Task: estimate the DFT-r2SCAN result for a titanium orthosilicate(100) slab in Cmmm (9.4 Å thick layer).
Answer: calculated band gap 1.06 eV

Task: estimate the HSE06@PBE result for Bi5SbTe9 in Cm.
Answer: calculated band gap 0.49 eV

Task: estimate the HSE06@PBE result for monoclinic AlNbO4 in C2/m.
Answer: calculated band gap 5.56 eV

Q: What does DFT (LDA) give for a NiCoSi<sub>2</sub>(010) slab in Pmc2<sub>1</sub> (11.7 Å thick layer)?
A: The calculated band gap is 0.00 eV.

Task: estimate the AM05 result for Re<sub>4</sub>TiZr in P6<sub>3</sub>mc.
Answer: calculated band gap 0.00 eV

Q: What does HSE06@PBE give for a two-dimensional crystal of PbGeO<sub>2</sub> in Pc (1L)?
A: The calculated band gap is 3.27 eV.

Task: estimate the DFT-PBEsol result for a PtPdGeSi(100) slab in Pmn2<sub>1</sub> (5.4 Å thick layer).
Answer: calculated band gap 0.00 eV

Task: estimate the PW91 result for RuAl in R-3m.
Answer: calculated band gap 0.00 eV
When RuAl (Pm-3m) is measured, the band gap is 0 eV (metallic, no gap).

Task: estimate the DFT-PBEsol result for silver tetrathiophosphate in Pmn2<sub>1</sub>.
Answer: calculated band gap 1.03 eV
Experimentally, it has a band gap of 2.43 eV (powder, diffuse reflectance).

Q: What does DFT-r2SCAN give for the (010) surface of GaAlSb2 in Cm (11.0 Å film)?
A: The calculated band gap is 0.00 eV.

Task: estimate the DFT (LDA) result for Al<sub>4</sub>CuAu in Cmme.
Answer: calculated band gap 0.00 eV

Q: What does HSE06@PBE give for α-quartz SiO2 in P3121?
A: The calculated band gap is 7.59 eV.
In the lab, SiO2 (P3121) shows a band gap of 9.0 eV (quartz, approximate).

Q: What does HSE06@PBE give for CaMgF4 in P4/mmm?
A: The calculated band gap is 8.55 eV.

Q: What does WC give for a (110) film of LiSi2N3 (about 9 Å thick (on the ordered crystal's own axes), with Na for the outermost Li)?
A: The calculated band gap is 3.11 eV.

Task: estimate the HSE06@PBE result for AlGaO<sub>3</sub> in R-3.
Answer: calculated band gap 5.88 eV
In the lab, AlGaO3 (alloy, R-3c) shows a band gap of 6.45 eV (film, XPS energy-loss onset).

Q: What does PBEsol+D3(BJ) give for CsKTl2O2 in P-1?
A: The calculated band gap is 1.24 eV.

Task: estimate the DFT (LDA) result for an alpha-iron(001) slab (18.4 Å thick layer).
Answer: calculated band gap 0.00 eV
Measurements on bulk Fe (Im-3m) find a band gap of 0 eV (a metal, no gap).

Task: estimate the DFT-r2SCAN result for a SC16 gallium(III) arsenide(001) slab (10.6 Å thick layer).
Answer: calculated band gap 0.88 eV
Experimentally, bulk GaAs (F-43m) has a band gap of 1.43 eV (bulk).

Q: What does DFT (LDA) give for Ta2MoWO11 in R3m?
A: The calculated band gap is 2.61 eV.

Q: What does RPBE+D3 give for trigonal tellurium?
A: The calculated band gap is 0.22 eV.
Measurements on it find a band gap of 0.34 eV (bulk).

Task: estimate the B3LYP result for a monoclinic copper germanium sulfide(010) slab in Cc (11.3 Å thick layer).
Answer: calculated band gap 1.61 eV
Experiment gives bulk Cu2GeS3 (Cc) a band gap of 1.59 eV (exciton photoluminescence).

Task: estimate the HSE06@PBE result for a Be<sub>2</sub>CaAs<sub>2</sub>(11-20) slab in P-3m1 (7.7 Å thick layer).
Answer: calculated band gap 2.10 eV

Q: What does HSE06@PBE give for the (110) surface of Cs2SiF6 in Fm-3m (6.3 Å film)?
A: The calculated band gap is 8.40 eV.

Q: What does DFT-HSE06 give for a wurtzite magnesium telluride(11-20) slab (11.4 Å thick layer)?
A: The calculated band gap is 3.46 eV.
Experimentally, bulk MgTe (β, wurtzite, P63mc) has a band gap of 3.49 eV (direct).